Simulation summary

Formula, Space group, Case, Method, Remark, Average volume per atom [A^3/atom], observed
Cd3MgS3Se, #123, -, PBEsol, -, 20, -
Fe3MnNi8, #12, -, MACE-MPA-0 (machine-learned potential), -, 11, -
Lu2SSe2, #71, under uniaxial strain of +2% in the [001] direction, SevenNet-0 (machine-learned potential), -, 27, -
Fe2B, #140, FM configuration, LDA, -, 8, Fe2B (I4/mcm): volume = 9.24 Å³/atom (diffraction)
TiPtAu7, Imm2, -, r2SCAN, -, 17, -
Nb8Re, I4/mmm, at 4 GPa, GAM, -, 17, -
CuAg6Sb2, #189, -, PBEsol, -, 19, -
SrTaO3, #140, -, PBEsol, -, 13, -
CrP2, #187, -, LDA, -, 14, -
SrSnO3, Imma, at 2.5 GPa, HSE06, -, 13, SrSnO3 (Pnma) at ambient pressure: volume = 13.07 Å³/atom (diffraction)
MnFePd3Ni3, C2/m, -, r2SCAN, -, 13, -
In3Ga2BN6, #156, -, r2SCAN, -, 13, -
C4Cl4S3, P-1, -, HSE06+D3(BJ), -, 21, "volume = 21.18 Å³/atom (180 K, diffraction)"
Pd5Ag2Cu2Sn3, #44, under uniaxial strain of -1.2% in the [001] direction, r2SCAN, -, 16, -
Pd3Ni3Ag2AuSn6, R3, -, PBEsol, -, 18, -
Fe2CrCSn, #123, -1% (001) biaxial strain, rVV10, doubtful, 12, -